{"formula": "Al6N5P", "sg": "No. 157", "xc": "HSE", "computed largest energy gap near the Fermi level [eV]": 4.413, "computed gap between the highest occupied and lowest unoccupied levels [eV]": 4.413}
{"formula": "Mg4Zn3O7", "sg": "No. 146", "xc": "HSE", "computed largest energy gap near the Fermi level [eV]": 4.389, "computed gap between the highest occupied and lowest unoccupied levels [eV]": 4.389}
{"formula": "ScInAl2N4", "sg": "No. 25", "case": "neutral In on the Al site (site 2 of 2), 32-atom cell", "xc": "PBE0-1/3", "computed largest energy gap near the Fermi level [eV]": 4.531, "computed gap between the highest occupied and lowest unoccupied levels [eV]": 4.531}
{"formula": "4H-Ge", "case": "W at a substitutional site (site 2 of 2), 1 in 32", "xc": "r²SCAN0", "computed largest energy gap near the Fermi level [eV]": 1.329, "computed gap between the highest occupied and lowest unoccupied levels [eV]": 1.329, "total magnetic moment per cell [Bohr magnetons]": 2, "largest on-site spin moment [Bohr magnetons]": 1.397}
{"formula": "Al2AsSb", "sg": "No. 25", "case": "Sn dopant on a Sb site (site 1 of 2), 1 in 12", "xc": "LDA", "computed largest energy gap near the Fermi level [eV]": 0.317, "computed gap between the highest occupied and lowest unoccupied levels [eV]": 0.000}
{"formula": "InGa7P8", "sg": "No. 119", "case": "As dopant on a P site (next to 4 Ga), 1 in 16", "xc": "DD-PBE0", "computed largest energy gap near the Fermi level [eV]": 1.917, "computed gap between the highest occupied and lowest unoccupied levels [eV]": 1.917}
{"formula": "ZrSnSe4", "sg": "I-4", "case": "Sb substituting for Sn, 1 in 5", "xc": "HSE", "computed largest energy gap near the Fermi level [eV]": 1.057, "computed gap between the highest occupied and lowest unoccupied levels [eV]": 0.339, "total magnetic moment per cell [Bohr magnetons]": 1, "largest on-site spin moment [Bohr magnetons]": 0.105}
{"formula": "clinopyroxene NaInGe2O6", "xc": "r²SCAN", "computed largest energy gap near the Fermi level [eV]": 3.275, "computed gap between the highest occupied and lowest unoccupied levels [eV]": 3.275}
{"formula": "MgZrTiO5", "sg": "No. 36", "case": "N dopant on an O site (site 5 of 5), 3.33% N", "xc": "HSE", "remark": "doubtful: the cells may be in different spin or electronic states, so their differences needn't come from the stated change", "computed largest energy gap near the Fermi level [eV]": 2.259, "computed gap between the highest occupied and lowest unoccupied levels [eV]": 2.259}
{"formula": "MgZn4Te5", "sg": "No. 119", "xc": "HSE", "computed largest energy gap near the Fermi level [eV]": 2.282, "computed gap between the highest occupied and lowest unoccupied levels [eV]": 2.282}
{"formula": "cubic In2Ge2O7", "xc": "HSE", "computed largest energy gap near the Fermi level [eV]": 3.128, "computed gap between the highest occupied and lowest unoccupied levels [eV]": 3.128, "experiment": "In2Ge2O7 (C2/m): band gap 4.43 eV"}
{"formula": "Pb3CdS4", "sg": "No. 44", "case": "Ag dopant on a Pb site (5-fold site), 1 in 9", "xc": "r²SCAN", "computed largest energy gap near the Fermi level [eV]": 1.132, "computed gap between the highest occupied and lowest unoccupied levels [eV]": 0.000}
{"formula": "InWO4F", "sg": "No. 12", "case": "N dopant on an O site (site 1 of 3), 1 in 16", "xc": "GGA-PBEsol", "computed largest energy gap near the Fermi level [eV]": 3.175, "computed gap between the highest occupied and lowest unoccupied levels [eV]": 0.349}
{"formula": "In4Ga4P7As", "sg": "No. 8", "xc": "PBEsol+D3", "computed largest energy gap near the Fermi level [eV]": 0.638, "computed gap between the highest occupied and lowest unoccupied levels [eV]": 0.638}
{"formula": "LuH2O2Cl", "sg": "No. 62", "xc": "B1WC", "computed largest energy gap near the Fermi level [eV]": 6.257, "computed gap between the highest occupied and lowest unoccupied levels [eV]": 6.257}
{"formula": "InGa5P6", "sg": "No. 25", "case": "neutral Ga vacancy (site 2 of 3), 24-atom cell", "xc": "LDA", "computed largest energy gap near the Fermi level [eV]": 0.891, "computed gap between the highest occupied and lowest unoccupied levels [eV]": 0.000}
{"formula": "K2YSbSe4", "sg": "No. 10", "case": "I dopant on a Se site (next to 1 Sb and 2 Y), 1 in 16", "xc": "LAK", "remark": "doubtful: the cells may differ in a second way, such as a distortion that only some of them made, so their differences needn't come from the stated change", "computed largest energy gap near the Fermi level [eV]": 1.762}
{"formula": "Al4N3P", "sg": "Pm", "case": "Sb substituting for P, 1 in 4", "xc": "DD-r²SCANH", "remark": "doubtful", "computed largest energy gap near the Fermi level [eV]": 1.143}
{"formula": "Cs2MgI4", "sg": "No. 139", "xc": "DD-RSH-CAM", "computed largest energy gap near the Fermi level [eV]": 4.790, "computed gap between the highest occupied and lowest unoccupied levels [eV]": 4.790}
{"formula": "InAlPAs", "sg": "No. 115", "case": "neutral Al on the P site, 32-atom cell", "xc": "r²SCAN", "computed largest energy gap near the Fermi level [eV]": 0.696, "computed gap between the highest occupied and lowest unoccupied levels [eV]": 0.000}
{"formula": "Zn4STe3", "sg": "No. 160", "case": "neutral S vacancy, 32-atom cell", "xc": "GGA-PBEsol", "computed largest energy gap near the Fermi level [eV]": 0.932, "computed gap between the highest occupied and lowest unoccupied levels [eV]": 0.932}
{"formula": "KLi2Sb", "sg": "No. 160", "case": "Te dopant on a Sb site, 1 in 8", "xc": "HSE", "remark": "doubtful: the moment doesn't fit the electron count, so bands are partly filled on this k-mesh", "computed largest energy gap near the Fermi level [eV]": 0.452, "computed gap between the highest occupied and lowest unoccupied levels [eV]": 0.000, "total magnetic moment per cell [Bohr magnetons]": 0.750, "largest on-site spin moment [Bohr magnetons]": 0.008}
{"formula": "Cr2Si2O7", "sg": "No. 12", "xc": "GW (G0W0@r²SCAN)", "remark": "not the ground state", "computed largest energy gap near the Fermi level [eV]": 4.134, "computed gap between the highest occupied and lowest unoccupied levels [eV]": 4.134}
{"formula": "Ba3YSb3", "sg": "No. 15", "case": "neutral Y vacancy, 28-atom cell", "xc": "HSE", "computed largest energy gap near the Fermi level [eV]": 0.832, "computed gap between the highest occupied and lowest unoccupied levels [eV]": 0.000}
{"formula": "Hg3STe2", "sg": "No. 5", "case": "Se dopant on a S site, 25% Se", "xc": "DD-RSH-CAM+SOC", "computed largest energy gap near the Fermi level [eV]": 1.562, "computed gap between the highest occupied and lowest unoccupied levels [eV]": 1.562}
{"formula": "Zn7S6Te", "sg": "Cm", "xc": "HSE", "computed largest energy gap near the Fermi level [eV]": 2.012, "computed gap between the highest occupied and lowest unoccupied levels [eV]": 2.012}
{"formula": "delafossite AgAlO2", "sg": "No. 166", "case": "Cr dopant on an Ag site, 25% Cr", "xc": "TASK", "computed largest energy gap near the Fermi level [eV]": 0.717, "computed gap between the highest occupied and lowest unoccupied levels [eV]": 0.717, "experiment": "undoped AgAlO2 (3-layer polytype, R-3m): band gap 3.2 eV (powder, diffuse reflectance)"}
{"formula": "SnZrO3", "sg": "No. 148", "xc": "CAM-B3LYP", "computed largest energy gap near the Fermi level [eV]": 5.923, "computed gap between the highest occupied and lowest unoccupied levels [eV]": 5.923}
{"formula": "half-Heusler ZrIrAs", "case": "neutral As vacancy, 48-atom cell", "xc": "r²SCAN", "computed largest energy gap near the Fermi level [eV]": 0.541, "computed gap between the highest occupied and lowest unoccupied levels [eV]": 0.000}
{"formula": "Ba2ZrSnO6", "sg": "Fm-3m", "xc": "r²SCAN+D3(BJ)", "computed largest energy gap near the Fermi level [eV]": 4.892, "computed gap between the highest occupied and lowest unoccupied levels [eV]": 4.892, "experiment": "BaZr0.5Sn0.5O3 (alloy, Pm-3m): band gap 4.2 eV (UV-vis diffuse reflectance at room temperature)"}
{"formula": "WMo3S7Te", "sg": "No. 6", "case": "neutral Te self-interstitial, 24-atom cell", "xc": "DD-RSH-CAM", "remark": "doubtful: the cells may differ in a second way, such as a distortion that only some of them made, so their differences needn't come from the stated change", "computed largest energy gap near the Fermi level [eV]": 0.783, "computed gap between the highest occupied and lowest unoccupied levels [eV]": 0.783}
{"formula": "Ag2Cu2TiS4", "sg": "No. 121", "xc": "WC", "computed largest energy gap near the Fermi level [eV]": 1.344, "computed gap between the highest occupied and lowest unoccupied levels [eV]": 1.344}